Benchmark for KErP4O12 (P21)

Volume. Calculations give 12.94 Å³/atom with r2SCAN meta-GGA. Experiment gives 13.68 Å³/atom (diffraction).